DFT results

beta′-CuZn by PET-OMat-S (machine-learned potential) => G_Hill 33.03 GPa, polycrystalline Young's modulus (Hill) 90.41 GPa, elastic constant C11 122.7 GPa, elastic constant C12 110.7 GPa, elastic constant C44 83.52 GPa, Hill-averaged Poisson ratio 0.369 [experiment: shear modulus = 36.9 GPa (298 K, Hill average of single-crystal elastic constants, ultrasonic), C11 = 129 GPa (298 K, adiabatic), C12 = 109.7 GPa (single crystal), C44 = 82.4 GPa (single crystal), Poisson's ratio = 0.356 (298 K, adiabatic, Hill average of single-crystal elastic constants, ultrasonic); CuZn (bcc): Young's modulus = 98.067 GPa (polycrystal)]
rock-salt lead sulfide by r²SCAN+rVV10 => G_Hill 34.21 GPa, polycrystalline Young's modulus (Hill) 86.95 GPa, elastic constant C11 155.6 GPa, elastic constant C12 17.09 GPa, elastic constant C44 20.43 GPa [experiment: shear modulus = 31.9 GPa (galena, 298 K, isotropic average), Young's modulus = 70.2 GPa (rock salt, ultrasonic sound velocity), C11 = 127 GPa (galena, single crystal, 298 K), C12 = 29.8 GPa (cubic), C44 = 24.8 GPa (300 K)]
HfCoNiSi2 (F222), F222 order by SevenNet-0 (machine-learned potential) => G_Hill 45.47 GPa, polycrystalline Young's modulus (Hill) 125.6 GPa, ω_max(Γ) of the simulation cell 492.0 1/cm, configurational energy (I-4m2 ordering taken as zero) -3.332 meV/atom
CoAgCu2 (R3m, #160) by SevenNet-l3i5 (machine-learned potential) => G_Hill 41.99 GPa, polycrystalline Young's modulus (Hill) 114.4 GPa, elastic constant C11 218.2 GPa, elastic constant C12 108.5 GPa, elastic constant C13 85.81 GPa, elastic constant C33 247.9 GPa
PrTl3 (Pm-3m, #221) by PET-OMat-S (machine-learned potential) (remark: not the ground state) => G_Hill 13.85 GPa, polycrystalline Young's modulus (Hill) 37.53 GPa, elastic constant C11 52.26 GPa, elastic constant C12 38.35 GPa, elastic constant C44 21.91 GPa, Hill-averaged Poisson ratio 0.354
AlB3N3P (Pmm2, #25) by PBE+D3(BJ) => G_Hill 61.23 GPa, polycrystalline Young's modulus (Hill) 153.4 GPa, Hill-averaged Poisson ratio 0.253
Ti2N2O (Cmc21, #36) by DFT-PBE => G_Hill 29.64 GPa, polycrystalline Young's modulus (Hill) 81.05 GPa, Hill-averaged Poisson ratio 0.367, polycrystalline P-wave velocity 7.119 km/s, transverse sound velocity vt of the polycrystalline aggregate 3.262 km/s
SiC (silicon carbide) (P3m1, #156) by SevenNet-0 (machine-learned potential) => G_Hill 121.7 GPa, polycrystalline Young's modulus (Hill) 305.0 GPa, elastic constant C11 390.1 GPa, elastic constant C12 138.0 GPa, elastic constant C13 94.92 GPa, elastic constant C33 420.5 GPa [experiment: SiC (6H, P63mc): Young's modulus = 401 GPa (ceramic, sintered with 0.6 wt% B and 2 wt% C, 1.9% porosity, 96% 6H, flexure with strain gages); SiC (phase not stated): shear modulus = 169 GPa (296 K, listed among synthetic fibers)]
hexagonal WO3 (P6/mmm) by DFT-r2SCAN => G_Hill 121.8 GPa, polycrystalline Young's modulus (Hill) 302.4 GPa, elastic constant C11 405.1 GPa, elastic constant C12 97.16 GPa, elastic constant C13 38.71 GPa, elastic constant C33 609.5 GPa
cadmoselite (cadmium selenide) by DFT-PBE => G_Hill 14.95 GPa, polycrystalline Young's modulus (Hill) 40.39 GPa, elastic constant C11 66.38 GPa, elastic constant C12 37.68 GPa, elastic constant C13 30.98 GPa [experiment: shear modulus = 15.3 GPa, Young's modulus = 42 GPa, C11 = 74.6 GPa (hexagonal, 298 K, ultrasound), C12 = 45.2 GPa, C13 = 39.3 GPa (hexagonal, single crystal, constant electric field)]
In2PAs (P3m1, #156) by PET-OMAD-S (machine-learned potential) => G_Hill 27.11 GPa, polycrystalline Young's modulus (Hill) 70.49 GPa, elastic constant C11 96.56 GPa, elastic constant C12 44.45 GPa, elastic constant C13 33.85 GPa, elastic constant C33 112.0 GPa
Co (Fm-3m) by EAM (force field) => G_Hill 59.59 GPa, polycrystalline Young's modulus (Hill) 160.5 GPa, elastic constant C11 212.2 GPa, elastic constant C12 156.4 GPa, elastic constant C44 98.42 GPa, Hill-averaged Poisson ratio 0.347 [experiment: Young's modulus = 199.7 GPa (β (fcc), 298 K), C11 = 225 GPa (298 K), C12 = 160 GPa (298 K), C44 = 92 GPa (298 K), Poisson's ratio = 0.337 (β (fcc), 298 K); Co (ε, hexagonal, P63/mmc): shear modulus = 76 GPa]
PCl3 (phosphorus trichloride) (P63, #173) by r²SCAN+D3(BJ) => G_Hill 3.43 GPa, polycrystalline Young's modulus (Hill) 8.92 GPa, elastic constant C11 11.56 GPa, elastic constant C12 4.68 GPa, elastic constant C13 6.31 GPa
Pd6GeSi2 (P-6, #174) by PET-MAD-S 1.6 (machine-learned potential) => G_Hill 41.57 GPa, polycrystalline Young's modulus (Hill) 115.0 GPa, elastic constant C11 224.1 GPa, elastic constant C12 147.2 GPa, elastic constant C13 150.0 GPa, elastic constant C33 165.8 GPa
CuHf (Pm-3m, #221) by PET-OMat-S (machine-learned potential) => G_Hill 29.14 GPa, polycrystalline Young's modulus (Hill) 81.06 GPa, elastic constant C11 143.1 GPa, elastic constant C12 114.3 GPa, elastic constant C44 46.49 GPa, Hill-averaged Poisson ratio 0.391
InAlPAs (Pmm2), on the lattice of InAlPSb by PET-MAD-S 1.6 (machine-learned potential) => G_Hill 33.53 GPa, polycrystalline Young's modulus (Hill) 79.53 GPa, Hill-averaged Poisson ratio 0.186, polycrystalline P-wave velocity 4.798 km/s, transverse sound velocity vt of the polycrystalline aggregate 2.980 km/s, Debye temperature from elastic wave velocities 325.1 K
Ni9Pt2Co (P4/mmm, #123) by MACE-MPA-0 (machine-learned potential) => G_Hill 97.32 GPa, polycrystalline Young's modulus (Hill) 254.2 GPa, elastic constant C11 304.3 GPa, elastic constant C12 175.7 GPa, elastic constant C13 176.7 GPa, elastic constant C33 301.0 GPa
CrNbO4 (chromium niobate) (Cmmm, #65) by PET-OMat-S (machine-learned potential) => G_Hill 82.11 GPa, polycrystalline Young's modulus (Hill) 216.1 GPa, Hill-averaged Poisson ratio 0.316, polycrystalline P-wave velocity 7.756 km/s, transverse sound velocity vt of the polycrystalline aggregate 4.022 km/s, Debye temperature from elastic wave velocities 595.7 K [experiment: CrNbO4 (alloy, P42/mnm): shear modulus = 100 GPa, Young's modulus = 253 GPa]
Zr4BNS2 (P-3m1, #164) by PET-OMat-S (machine-learned potential) => G_Hill 97.39 GPa, polycrystalline Young's modulus (Hill) 240.8 GPa, elastic constant C11 256.2 GPa, elastic constant C12 90.50 GPa, elastic constant C13 97.75 GPa, elastic constant C33 287.9 GPa
Al3NP2 (P3m1, #156) by DFT-PBE => G_Hill 48.34 GPa, polycrystalline Young's modulus (Hill) 124.4 GPa, elastic constant C11 156.6 GPa, elastic constant C12 64.90 GPa, elastic constant C13 53.84 GPa, elastic constant C33 226.2 GPa
VCoSi (F-43m, #216) by MACE-MPA-0 (machine-learned potential) => G_Hill 73.23 GPa, polycrystalline Young's modulus (Hill) 195.0 GPa, elastic constant C11 286.5 GPa, elastic constant C12 146.4 GPa, elastic constant C44 75.43 GPa, Hill-averaged Poisson ratio 0.332
Fe2PtPd (P4/mmm, #123) by EAM (force field) => G_Hill 58.47 GPa, polycrystalline Young's modulus (Hill) 159.1 GPa, elastic constant C11 293.2 GPa, elastic constant C12 117.5 GPa, elastic constant C13 169.8 GPa, elastic constant C33 212.6 GPa
AlGaN2 (P3m1) by SevenNet-l3i5 (machine-learned potential) => G_Hill 103.3 GPa, polycrystalline Young's modulus (Hill) 260.5 GPa, elastic constant C11 333.0 GPa, elastic constant C12 128.0 GPa, elastic constant C13 90.14 GPa, elastic constant C33 351.1 GPa
BiSbTe3 (R3m, #160) by PET-MAD-S 1.6+D3(BJ) (machine-learned potential) => G_Hill 16.02 GPa, polycrystalline Young's modulus (Hill) 40.47 GPa, elastic constant C11 56.76 GPa, elastic constant C12 17.11 GPa, elastic constant C13 19.09 GPa, elastic constant C33 36.61 GPa
InN (indium nitride) by PET-MAD-S 1.6 (machine-learned potential) => G_Hill 54.56 GPa, polycrystalline Young's modulus (Hill) 144.8 GPa, elastic constant C11 220.6 GPa, elastic constant C12 111.5 GPa, elastic constant C13 91.57 GPa, elastic constant C33 223.9 GPa [experiment: C12 = 104 GPa (298 K); InN (P63mc): C11 = 225 GPa (film, grazing-incidence inelastic x-ray scattering), C13 = 108 GPa (film, grazing-incidence inelastic x-ray scattering), C33 = 265 GPa (film, grazing-incidence inelastic x-ray scattering)]
FeCoPt2 (F-43m, #216) by EAM (force field) => G_Hill 59.95 GPa, polycrystalline Young's modulus (Hill) 166.8 GPa, elastic constant C11 296.6 GPa, elastic constant C12 236.0 GPa, elastic constant C44 94.41 GPa, Hill-averaged Poisson ratio 0.392
BN (boron nitride) (P-6m2, #187) by r²SCAN+rVV10 => G_Hill 101.5 GPa, polycrystalline Young's modulus (Hill) 247.2 GPa, elastic constant C11 931.6 GPa, elastic constant C12 205.0 GPa, elastic constant C13 -0.94 GPa [experiment: BN (cubic (c-BN), F-43m): shear modulus = 405 GPa; BN (hexagonal, P63/mmc): Young's modulus = 35 GPa (ceramic, hot-pressed, perpendicular to pressing direction)]
InAlSb2 (P-4m2, #115) by PET-OMat-S (machine-learned potential) => G_Hill 22.35 GPa, polycrystalline Young's modulus (Hill) 57.14 GPa, elastic constant C11 77.47 GPa, elastic constant C12 19.13 GPa, elastic constant C13 33.09 GPa, elastic constant C33 61.20 GPa
SrCaTa2O6 (Amm2, #38) by SevenNet-0 (machine-learned potential) => G_Hill 52.08 GPa, polycrystalline Young's modulus (Hill) 137.7 GPa, Hill-averaged Poisson ratio 0.322, polycrystalline P-wave velocity 5.071 km/s, transverse sound velocity vt of the polycrystalline aggregate 2.601 km/s, Debye temperature from elastic wave velocities 372.4 K
B2 NiGa by PET-MAD-S 1.6 (machine-learned potential) => G_Hill 39.57 GPa, polycrystalline Young's modulus (Hill) 108.8 GPa, elastic constant C11 156.4 GPa, elastic constant C12 139.4 GPa, elastic constant C44 94.91 GPa, Hill-averaged Poisson ratio 0.375
Ga4P3As (Amm2, #38) by r²SCAN+D4 => G_Hill 55.82 GPa, polycrystalline Young's modulus (Hill) 137.8 GPa, Hill-averaged Poisson ratio 0.234, empirical Vickers hardness estimate 8.429 GPa, polycrystalline P-wave velocity 5.977 km/s
Cu (copper) by DFT (LDA) (remark: doubtful) => G_Hill 65.59 GPa, polycrystalline Young's modulus (Hill) 177.5 GPa, elastic constant C11 246.2 GPa, elastic constant C12 178.8 GPa, elastic constant C44 102.2 GPa, Hill-averaged Poisson ratio 0.353 [experiment: shear modulus = 44.1 GPa (polycrystal, 298 K, annealed), Young's modulus = 120 GPa (fcc), C11 = 168 GPa (fcc, single crystal), C12 = 121.4 GPa (single crystal, 300 K), C44 = 75.39 GPa (single crystal, 300 K), Poisson's ratio = 0.34 (polycrystal, 295 K)]